Simulation summary

We ran r2SCAN+rVV10 on CsHf12In3Bi3 (P-3m1) and found that its volume is 25 Å³/atom.

We ran r2SCAN+rVV10 on ScGaHfSe4 (#11) and found that its volume is 24 Å³/atom.

When LiGa5S8 (#5) is calculated with r2SCAN+rVV10, the volume is 21 Å³/atom.

We ran r2SCAN+rVV10 on CsAg2VSeS3 (#40) and found that its volume is 27 Å³/atom.

We ran r²SCAN on BaZrTiTaN4 (#160) and found that its volume is 13 Å³/atom.

When Hf3Ni2Ge3 (#63) is calculated with r²SCAN, the volume is 16 Å³/atom.

When LiCa7Mg16F48 (#1) is calculated with r²SCAN, the volume is 13 Å³/atom.

When NaBiTeS (#129) is calculated with r2SCAN+rVV10, the volume is 29 Å³/atom.

Experimentally, YPO4 (I41/amd) has a volume of 11.94 Å³/atom (diffraction). We ran r²SCAN on YPO4 (P21/c) and found that its volume is 11 Å³/atom.

We ran r²SCAN on HfNb2C2 (Immm) and found that its volume is 14 Å³/atom.

When LiCa2YSeS3 (#62) is calculated with r²SCAN, the volume is 23 Å³/atom.

Experimentally, ZnMoO4 (P-1) has a volume of 14.27 Å³/atom (diffraction). When zinc molybdate (#82) is calculated with r2SCAN+U, the volume is 25 Å³/atom.

When Ti3C2As (#166) is calculated with r²SCAN, the volume is 12 Å³/atom.

We ran r2SCAN+rVV10 on BaCHF2 (P-3) and found that its volume is 14 Å³/atom.

When Pt3Au2Hg2Cd4 (#65) is calculated with r²SCAN, the volume is 18 Å³/atom.

We ran HSE on BeGeP2 (#33) and found that its volume is 17 Å³/atom.